{"compound": "hexagonal ZrWC2", "space_group": "P-6m2", "system": "uniaxial [1-100] strain of -1.2%", "method": "DFT-PBEsol", "volume per atom [A^3/atom]": 11.5}
{"compound": "hexagonal Ti6AlSiC4", "space_group": "P-6m2", "system": "biaxially strained by +1% in the (0001) plane", "method": "DFT-PBEsol", "volume per atom [A^3/atom]": 12.3}
{"compound": "orthorhombic Fe2CoPt2Ir3", "space_group": "Pmm2", "system": "biaxially strained by -2% in the (010) plane", "method": "CHGNet 0.3.0 (machine-learned potential)", "volume per atom [A^3/atom]": 13.4}
{"compound": "γ-nickel", "method": "DFT-PBE", "volume per atom [A^3/atom]": 10.9, "lab value": "volume 10.94 Å³/atom (293 K, diffraction)"}
{"compound": "TiMoN", "space_group": "Imma", "method": "PET-OMAD-S (machine-learned potential)", "volume per atom [A^3/atom]": 11.8}
{"compound": "rhombohedral ScGaAl2O6", "space_group": "R3", "method": "DFT-PBE", "volume per atom [A^3/atom]": 9.9}
{"compound": "Ni2In-type Cu2In", "method": "DFT-PBE", "volume per atom [A^3/atom]": 15.6}
{"compound": "trigonal InGaAs2", "space_group": "P3m1", "method": "DFT-PBE", "volume per atom [A^3/atom]": 26.7}
{"compound": "tetragonal MnPtBi", "space_group": "P42/mmc", "method": "DFT-PBEsol", "volume per atom [A^3/atom]": 21.6}
{"compound": "LuYOsMg", "space_group": "F-43m", "method": "DFT-PBEsol", "volume per atom [A^3/atom]": 20.7}
{"compound": "fluorite TiO2", "space_group": "Fm-3m", "method": "PET-OMat-S (machine-learned potential)", "volume per atom [A^3/atom]": 9.4, "lab value": "TiO2 (P42/mnm): volume 10.39 Å³/atom (diffraction)"}
{"compound": "tetragonal copper(II) sulfide", "space_group": "P42/mmc", "system": "biaxially strained by +3% in the (001) plane", "method": "PET-MAD-S 1.6 (machine-learned potential)", "volume per atom [A^3/atom]": 18.4, "lab value": "unstrained CuS (P63/mmc): volume 17.01 Å³/atom (diffraction)"}